Computed values

With rigid-ion Morse (force field), we obtain for Mg4ZnO5 (C2/m) a bulk modulus K of 172 GPa.
With PET-MAD-S 1.6 (machine-learned potential), we obtain for ReWSe4 (Cm, monoclinic) (remark: doubtful: it includes the strain energy of another functional's geometry) an E_form of -0.37 eV/atom.
Calculations on hexagonal CuS(0001) (21.6 Å film) with PET-MAD-S 1.6 (machine-learned potential) yield a surface energy γ of 0.69 J/m^2.
With PBE+D3(BJ), we obtain for an atomically thin sheet of Pt2VSe6 (C2/m, monoclinic) (2 layers) a cleavage energy E_cl of 0.53 J/m^2.
With DFT (PBEsol), we obtain for BiCsF4 (R-3m, rhombohedral) a volume of 19.6 A^3/atom.
Calculations on an atomically thin sheet of HfGeSe3S with r²SCAN+rVV10 yield a density of states within about 0.4 eV of the Fermi energy of 0.198 states/eV per atom.
With DFT (PBEsol), we obtain for a neutral Ge interstitial (Ge(i)) in Ge3N4 (I-43d, cubic) (28-atom cell, Ge-rich) a formation enthalpy of 7.16 eV.
With DFT (PBEsol), we obtain for a neutral Co vacancy in Co (Fm-3m) (27-atom cell, from the pure elements) a formation enthalpy of 2.00 eV. In the lab, Co (fcc, Fm-3m) shows a vacancy formation energy of 1.25 eV (polycrystal, 833 to 1333 K, inferred from quenched-in internal friction, attribution to single vacancies uncertain, quenching).
Calculations on Si3CGe2(1 0 0) (I-4m2, tetragonal) (3.6 Å film) with DFT (PBEsol) yield a surface energy γ of 0.90 J/m^2.
Calculations on NiPdGe2 (Pmn2_1, orthorhombic) with DFT (PBEsol) yield an a of 3.485 Å, a lattice parameter b of 5.574 Å and a length of lattice vector c of 5.989 Å.
With DFT (PBE), we obtain for cubic CdS(1 1 0) (F-43m, cubic) (10.4 Å film) a conduction band minimum below the vacuum level of 4.41 eV. Measurements on CdS (P63mc) find an electron affinity of 4.5 eV (n-type).
Calculations on the (0001) surface of trigonal Te (P3121) (6.0 Å film) with DFT (PBE) yield a conduction band minimum below the vacuum level of 5.21 eV. When Te (P3121) is measured, the electron affinity is 4.44 eV (298 K).
With DFT (PBE), we obtain for a neutral Si-on-Ge antisite (Si(Ge)) (site 8 of 8) in ordered Si0.5Ge0.5 (Pm, monoclinic) (32-atom cell) an average outward relaxation of the first-neighbor shell around the defect of -0.039 Å and a max. displacement of host atoms of 0.048 Å.
Calculations on MoW2(1 1 0) (Cmme, orthorhombic) (5.1 Å film) with r2SCAN meta-GGA yield an E_vac − E_F of 4.30 eV.
With r2SCAN meta-GGA, we obtain for PtRb2I6 (Fm-3m, cubic) a Voigt–Reuss–Hill shear modulus of 5.89 GPa, an isotropic Young's modulus in the Voigt–Reuss–Hill (VRH) scheme of 15.20 GPa, a stiffness matrix element C11 of 17.14 GPa, a stiffness matrix element C12 of 9.43 GPa, a stiffness matrix element C44 of 7.84 GPa and a Poisson's ratio (Voigt–Reuss–Hill average) of 0.289.
With DFT (PBEsol), we obtain for AgLi4Cl5 (I4/mmm, tetragonal) (remark: without LO-TO splitting) a highest optical phonon frequency at Γ of 365 cm^-1.
Calculations on rock-salt NbC (Fm-3m, cubic) with DFT (PBE) yield a density of states within about 0.2 eV of the Fermi energy of 0.363 states/eV per atom and an average v_F of 8.174 10⁵ m/s.
Calculations on wurtzite AlN(10-10) (10.8 Å film) with DFT (PBEsol) yield a mean distance to the closest neighbouring atom of 1.841 Å, a separation of the film's two opposite outermost atomic planes of 8.904 Å and a closest atom–atom distance of 1.770 Å.
Calculations on PdAg3Co4 (R-3m, rhombohedral) with DFT (PBEsol) yield an E_form of 0.37 eV/atom.
With PET-OMat-S (machine-learned potential), we obtain for a neutral S-on-Se antisite (S(Se)) in Zn3SSeTe (P3m1, trigonal) (24-atom cell, from the pure elements) a formation enthalpy of -0.10 eV.
Calculations on Ga2AlN3(1 0 0) (Imm2, orthorhombic) (7.9 Å film) with HSE06@PBE yield a computed E_g^dir of 3.202 eV. When Ga2AlN3 (alloy, P63mc) is measured, the band gap is 4.09 eV (film, photoluminescence peak).
With revPBE, we obtain for CsCl-type AgLi a density of states within about 0.2 eV of the Fermi energy of 0.292 states/eV per atom and an average v_F of 9.212 10⁵ m/s.
Calculations on hcp Cu (P6_3/mmc, hexagonal) with DFT (PBE) yield a density of states within about 0.2 eV of the Fermi energy of 0.325 states/eV per atom and an average v_F of 9.610 10⁵ m/s.
With DFT (PBE), we obtain for the (111) surface of Ag (Fm-3m) (14.4 Å film) (remark: doubtful) a surface energy γ of 0.71 J/m^2. Experiment gives Ag (Fm-3m) a mean surface energy of 1.1 J/m² (solid-vapour, at the melting point).
With DFT (PBE), we obtain for In2Zn(1 0 1) (I4/mcm, tetragonal) (4.2 Å film) an E_vac − E_F of 4.04 eV.
Calculations on LiCoAs (P4/nmm) with DFT (PBE) yield an a of 3.750 Å, a length of lattice vector c of 6.107 Å, a crystal density of 5.446 g/cm^3, a mean distance to the closest neighbouring atom of 2.459 Å and a closest atom–atom distance of 2.347 Å.
With r2SCAN meta-GGA, we obtain for a (001)-cut slab of TiSi2 (about 8 Å thick) a density of states within about 0.2 eV of the Fermi energy of 0.711 states/eV per atom.
Calculations on InAgS2 (R-3m, rhombohedral) with PET-OMat-S (machine-learned potential) yield a volume of 20.3 A^3/atom. Experimentally, it has a volume of 19.76 Å³/atom (diffraction).
Calculations on wurtzite ZnO(10-10) (8.4 Å film) with DFT (PBE) yield a conduction band minimum below the vacuum level of 4.41 eV. When it is measured, the electron affinity is 4.6 eV (single crystal, (10-10) face, sputtered and annealed, extrapolated to time zero after annealing, ARUPS).
Calculations on a neutral vacant Te site (Va(Te)) in PdTe2 (Pa-3, cubic) (24-atom cell, Te-rich) with DFT (PBE) (remark: doubtful) yield a formation enthalpy of 1.39 eV.
With r²SCAN0+D4, we obtain for the (11-20) surface of Li2FCl (P3m1) (10.7 Å film) a computed E_g^dir of 8.019 eV.
Calculations on an atomically thin sheet of ordered InSe0.5S0.5 (R3m, rhombohedral) (2 layers) with PBE+D3(BJ) yield a cleavage energy E_cl of 0.30 J/m^2.